Simulation summary

[PBE0@PBE] ordered InTe0.5Se0.5 (R3m, rhombohedral), isolated sheet, 1 ML (remark: doubtful): ionization potential = 6.37 eV
[PBE+D3] ordered GaTe0.5Se0.5 (P-3m1, trigonal), isolated sheet, N = 2 layers: ionization potential = 4.97 eV
[PBEsol+D3] ordered Sn0.75Ge0.25S0.5Se1.5, isolated sheet (remark: doubtful): ionization potential = 5.77 eV
[DFT-r2SCAN] sodium bismuth sulfide (R-3m, rhombohedral), (11-20) slab, t_film = 12.2 Å: ionization potential = 4.96 eV
[DFT-PBEsol] wurtzite zinc(II) oxide (P6_3mc, hexagonal), (10-10) slab, t_film = 5.6 Å: ionization potential = 5.89 eV; vs observed: ionisation energy = 7.82 eV ((10-10) face)
[HSE06@PBE] Cd2SeTe (P3m1), (11-20) surface, 4.5 Å film: ionization potential = 6.24 eV
[PBE+D3(BJ)] 1T-tin(IV) sulfide, isolated sheet, 1 ML: ionization potential = 6.76 eV; vs observed: SnS2 (P-3m1): ionisation energy = 6.44 eV (single crystal, 300 K, slight surface contamination, possible band bending, XPS)
[revPBE] SnSi2Ge3 (P3m1, trigonal), (11-20) slab, 6.1 Å thick hydrogen-passivated film: ionization potential = 4.58 eV
[RPBE] ordered Ge0.25Si0.75 (P2_1/m, monoclinic), (010) slab, 7.8 Å thick hydrogen-passivated film: ionization potential = 4.82 eV
[DFT-HSE06] zinc-blende gallium antimonide (F-43m, cubic), (110) slab, t_film = 4.4 Å: ionization potential = 5.24 eV; vs observed: ionisation energy = 4.91 eV ((110) face)
[HSE06@PBE] ordered Mg0.25Cd0.5Zn0.25S (P3m1, trigonal), (11-20) slab, t_film = 8.0 Å: ionization potential = 6.85 eV
[DFT-PBEsol] HgGeSe2 (Pmn21), (100) surface, 9.8 Å film: ionization potential = 5.25 eV
[DFT-HSE06] BiSbSeTe2, isolated sheet (remark: doubtful): ionization potential = 5.64 eV
[DFT-PBEsol] wurtzite MgO (P63mc), (10-10) surface, 11.4 Å film: ionization potential = 5.47 eV; vs observed: MgO (Fm-3m): ionisation energy = 9.1 eV (UPS)
[MS2] gallium(II) sulfide, isolated sheet: ionization potential = 6.50 eV
[DFT-PBEsol] metacinnabar (mercuric sulfide), (110) slab, t_film = 8.3 Å: ionization potential = 5.54 eV; vs observed: HgS (phase not stated): ionisation energy = 5.9 eV (photoelectric threshold)
[DFT-PBEsol] cubic rubidium hexabromostannate, (111) slab, t_film = 12.7 Å: ionization potential = 6.31 eV
[HSEsol] WSSe, isolated sheet (remark: doubtful): ionization potential = 6.24 eV
[DFT-HSE06] ordered Na0.5Li0.5Cl (P4/mmm, tetragonal), (110) slab, t_film = 8.1 Å: ionization potential = 7.71 eV
[RPBE+D3] ordered Mg0.5Zn0.5S0.5Se0.5 (P3m1, trigonal), (11-20) slab, t_film = 6.1 Å: ionization potential = 6.02 eV
[DFT-PBEsol] auric oxide (Fdd2, orthorhombic), (010) slab, t_film = 12.8 Å: ionization potential = 6.55 eV
[HSE06@PBE] monoclinic zirconium dioxide (P2_1/c, monoclinic), (001) slab, t_film = 7.8 Å: ionization potential = 8.37 eV
[DFT-PBE] AlP, (110) film, about 10 Å thick: ionization potential = 5.73 eV
[DFT-r2SCAN] caesium oxide (R-3m, rhombohedral), (11-20) slab, t_film = 8.5 Å: ionization potential = 1.91 eV
[HSE06@PBE] rock-salt CsCl (Fm-3m), (001) surface, 10.3 Å film: ionization potential = 6.80 eV; vs observed: CsCl (Pm-3m): ionisation energy = 7.71 eV (photoelectric threshold)
[r²SCAN+rVV10] PbSiCTe (R3m, rhombohedral), isolated sheet, 1 ML (remark: doubtful): ionization potential = 4.45 eV
[HSE06@PBE] zinc-blende gallium(III) nitride (F-43m, cubic), (110) slab, t_film = 6.4 Å: ionization potential = 6.67 eV; vs observed: GaN (P63mc): ionisation energy = 7.5 eV (p-type; sum of electron affinity and band gap)
[DFT-PBE] ordered Sc0.75Al0.25N (R-3m, rhombohedral), (11-20) slab, t_film = 6.3 Å: ionization potential = 3.73 eV
[HSEsol] AlGa2As2Sb (Imm2, orthorhombic), (010) slab, t_film = 10.3 Å: ionization potential = 5.22 eV
[DFT-PBEsol] ordered Sr0.2Ca0.8S (R-3m, rhombohedral), (11-20) slab, t_film = 4.0 Å: ionization potential = 4.88 eV
[r²SCAN+rVV10] ordered W0.5Mo0.5Te2 (Pmma, orthorhombic), isolated sheet, 1 ML: ionization potential = 4.94 eV
[DFT-PBEsol] SrCaOsH6 (F-43m), (110) surface, 10.4 Å film: ionization potential = 4.02 eV